First-principles data

formula	space group	case	theory	remark	result	observed
TiBiFe2O6	R3	-	PBEsol	-	N(E) within ~0.2 eV of E_F 0.778 states/eV per atom; near-E_F spin polarization 17.95 %; maximum site-projected spin moment 3.540 Bohr magnetons	-
LaRh2Ge2	I4/mmm	on the lattice of LaNi2Ge2	PBE	-	computed energy band gap 0.00 eV	-
3R-molybdenum disulphide	R3m	-	HSE06@PBE	-	computed E_g^dir 2.337 eV	-
TaNbTi2Si4	Pmmm	at 2.5 GPa	r2SCAN	-	length of lattice vector a 3.552 Å; cell parameter along the b axis 4.493 Å; c 7.484 Å; ρ 6.701 g/cm3; average nearest-neighbour interatomic distance 2.562 Å; mean distance between the tantalum site and the 12 closest atoms 2.811 Å	-
MgAl3B8	Pmmm	+3.6% biaxial strain in the (001) plane	PET-MAD-S 1.6 (machine-learned potential)	-	energy relative to the unstrained structure 27.94 meV/atom; mean in-plane stress (negative in compression) 13.84 GPa	-
Si6C5Ge	Cm	-	PBEsol	-	N(E) within ~0.4 eV of E_F 0.103 states/eV per atom	-
ordered Mg0.5Zn0.5O	P4/mmm	+3% uniaxial strain along [110]	PBEsol	-	average Poisson strain -0.847 %	-
wurtzite MgTe	P63mc	-	PBEsol	-	computed E_g^dir 2.387 eV	band gap 3.49 eV (β, wurtzite, direct)
Sn3N4	P31c	-	LDA	-	m_e* 0.11 m0	-
PbAlAsSe	P4/mmm	-	PBE	-	N(E) within ~0.2 eV of E_F 0.241 states/eV per atom; average band velocity magnitude at E_F 9.782 10⁵ m/s	-
TlInS2-III	P63/mmc	+2% biaxial strain in the (11-20) plane	PBEsol	-	length of lattice vector a 3.869 Å; c 14.93 Å; ρ 6.696 g/cm3; average nearest-neighbour interatomic distance 2.767 Å; shortest center-to-vertex distance in the In coordination polyhedron 2.631 Å; maximum first-shell In–neighbour separation r_max 2.679 Å	unstrained TlInS2 (P63/mmc): a = 3.83, c = 14.88 Å (diffraction)
VNiSi4	R-3m	-	PBEsol	-	V/N 13.8 Å3/atom	-
W3MoS4Se4	Pmm2	+1% biaxial strain in the (010) plane	PBE+D3(BJ)	-	V/N 18.9 Å3/atom	-
Hf2ZrTiO8	P2	-1% biaxial strain in the (001) plane	PBEsol	-	V/N 13.2 Å3/atom	-
ordered TiSi0.75Ge0.25	P2/m	-	WC	-	N(E) within ~0.2 eV of E_F 0.537 states/eV per atom	-
W2Hf2SeSTe6	Pm	-	rev-vdW-DF2	-	ρ 8.490 g/cm3; average nearest-neighbour interatomic distance 2.672 Å; length of lattice vector a 6.238 Å; cell parameter along the b axis 3.589 Å; c 14.00 Å; conventional unit cell angle β 91.82 deg	-
gallium(III) nitride	-	-	PBEsol	-	V/N 11.4 Å3/atom	volume 11.52 Å³/atom (diffraction)
CuPt-ordered In2PAs	R3m	-1% biaxial strain in the (0001) plane	PBEsol	-	out-of-plane strain normal to (0001) 0.619 %	-
Sc2InGaSe6	R3	-	MACE-MPA-0 (machine-learned potential)	-	V/N 24.4 Å3/atom	-
Mg5SSe4	R3m	-	LDA	-	computed E_g^dir 2.318 eV	-
barium monosilicide	Cmcm	at 1.5 GPa	PBE	-	N(E) within ~0.2 eV of E_F 0.313 states/eV per atom	-
CoCuAl2	P4/mmm	-1.5% uniaxial strain along [001]	MACE-MPA-0 (machine-learned potential)	-	V/N 12.2 Å3/atom	-
Zn2Bi	I41/amd	-	PBE	doubtful: it includes the strain energy of another functional's geometry	heat of formation 0.18 eV/atom	-
W3MoO12	I4mm	+1.6% uniaxial strain along [001]	HSE06@PBE	-	computed energy band gap 1.99 eV	-